When wurtzite mercury sulfide in P6₃mc is calculated with PET-OMAD-S (machine-learned potential), the volume is 25 Å³/atom. In experiments on HgS (F-43m), the volume is 25.05 Å³/atom (diffraction).

When zinc metasilicate in R3c is calculated with DFT (LDA), the directionally averaged hole effective mass (harmonic mean) is 1.971 mₑ.

When Ag₂GeSiSe₄ in Fmm2 is calculated with DFT-PBEsol, the electron band mass is 0.28 mₑ.

We ran DFT-r2SCAN on InGa3AlP5 in Cm (remark: doubtful) and found that its electron band mass is 0.38 mₑ.